According to DFT-PBE, cubic BaZrO3 (Pm-3m) (started as Pm-3m) has an average volume per atom of 15.2 Å³/atom. In the lab, it shows a volume of 14.73 Å³/atom (diffraction).
At the r²SCAN+rVV10 level, CdMgSSe (Pmm2) shows an average volume per atom of 25.4 Å³/atom.
According to DFT-PBEsol, CaFe2HfO6 (R32) has an average volume per atom of 10.2 Å³/atom.
At the DFT-PBEsol level, HgZnSTe (P3m1) (at 3 GPa) shows an average volume per atom of 25.1 Å³/atom.
According to SevenNet-0 (machine-learned potential), olivine LiMnPO4 (remark: not the ground state) has an average volume per atom of 11.2 Å³/atom. In the lab, it shows a volume of 10.81 Å³/atom (diffraction).
According to DFT-PBE, ilmenite-type ZnSiO3 (R-3) has an average volume per atom of 9.3 Å³/atom. Measurements on ZnSiO3 (C2/c) find a volume of 11.05 Å³/atom (diffraction).
At the PBE+U level, SnB2CrO6 (P-1) shows an average volume per atom of 10.5 Å³/atom.
At the DFT-PBE level, ordered AlP0.5As0.5 (R3m) shows an average volume per atom of 22.2 Å³/atom.